DFT results

Calculations on Sc5RuPt4 in P4/mmm with DFT (r2SCAN) yield a calculated energy band gap of 0.00 eV. With DFT (r2SCAN), we obtain for rhombohedral Fe9W2Zr in R-3m, #166 a Bader partial charge averaged over Zr sites of 1.65 e, a Bader partial charge averaged over W sites of 0.19 e and a Bader partial charge averaged over Fe sites of -0.23 e. With r²SCAN shifted to the HSE06 gap, we obtain for monoclinic ZnBiF5 in P21/c, #14 a long-wavelength refractive index of 1.64, an ion-clamped dielectric constant of 2.70, a RI at 589 nm of 1.66, an optical birefringence (λ → ∞) of 0.033, a birefringence value (Δn) at λ = 589 nm of 0.034 and a reciprocal dispersive power of 48. Calculations on monoclinic Ga2Au3Y in C2/m, #12 with DFT (r2SCAN) yield a mean atomic volume of 18.9 Å³/atom. With DFT (r2SCAN), we obtain for tetragonal AlPdSrSi2 in I-4m2, #119 an unscreened free-carrier plasma energy ħω_p of 4.43 eV, a lowest principal unscreened plasma frequency of 3.67 eV, a lowest plasmon excitation energy of 14.98 eV, a threshold photon energy ħω_ib for interband absorption of 0.35 eV, a solar energy absorption of an opaque layer of 51 % and a daylight transmittance of a 10 nm film of 30 %. Calculations on spinel-type Al2HgSe4 with DFT (r2SCAN) yield an average volume of mercury atoms by Bader partitioning of 26.3 Å^3, an average volume of aluminum atoms by Bader partitioning of 5.8 Å^3 and an average volume of selenium atoms by Bader partitioning of 30.9 Å^3. Calculations on NaGe3SbTe5 in R3m with r²SCAN+rVV10 shifted to the HSE06 gap yield a calculated energy difference ΔE (absorption onset minus band gap) of 0.11 eV, a direct-transition absorption onset at α = 10 × 10⁴ cm⁻¹ of 1.28 eV, a direct optical absorption coefficient α at λ = 589 nm of 98 per μm and a theoretical maximum power conversion efficiency of a 0.5 μm thick solar cell from direct absorption of 29.3 %. Calculations on orthorhombic chromium tetraboride (CrB4) in Immm, #71 with DFT (r2SCAN) yield a shear modulus of 274 GPa, a Young's modulus E of 623 GPa, a Poisson coefficient of 0.14, a ρ_calc of 4.30 g/cc, a B of 280 GPa and a universal anisotropy factor AU of 0.33. In the lab, CrB4 (Pnnm) shows a density of 4.25 g/cm³ (theoretical density) and a bulk modulus of 232 GPa. With r²SCAN+rVV10, we obtain for Y6InAs2Te3 in C2/m an elastic constant C46 of -10.3 GPa. Calculations on KPuIrO6 in Imma with r²SCAN+U yield a net magnetic moment μ of 0.08 Bohr magnetons per atom. With DFT (r2SCAN), we obtain for triclinic Al3Ba2O6F in P-1, #2 an average volume of barium atoms by Bader partitioning of 24.5 Å^3, an average volume of aluminum atoms by Bader partitioning of 3.6 Å^3, an average volume of oxygen atoms by Bader partitioning of 18.1 Å^3 and an average volume of fluorine atoms by Bader partitioning of 15.1 Å^3. Calculations on ZnIn2Ga2 in R-3m with DFT (r2SCAN) yield an Im ε_inter at ħω = 3 eV of 4.4 and an Im ε_inter at ħω = 5 eV of 0.93. With DFT (r2SCAN), we obtain for orthorhombic AlCa in Pbcm, #57 a density of states at the Fermi energy of 0.71 per eV per atom. With r²SCAN+rVV10, we obtain for trigonal Mg2CaCs3Br9 in P-3m1, #164 a me* in the ab plane of 0.33 m0 and an electron effective mass me* along the c direction of 0.39 m0. With DFT (r2SCAN), we obtain for rhombohedral dimanganese trisulfide (Mn2S3) in R-3, #148 a Mn–S nearest-neighbor distance of 2.38 Å. Calculations on BaCu2MnBr8 in C2/m with r²SCAN+U+rVV10 yield a m(Cu) of -0.47 Bohr magnetons and a m(Mn) of 4.40 Bohr magnetons.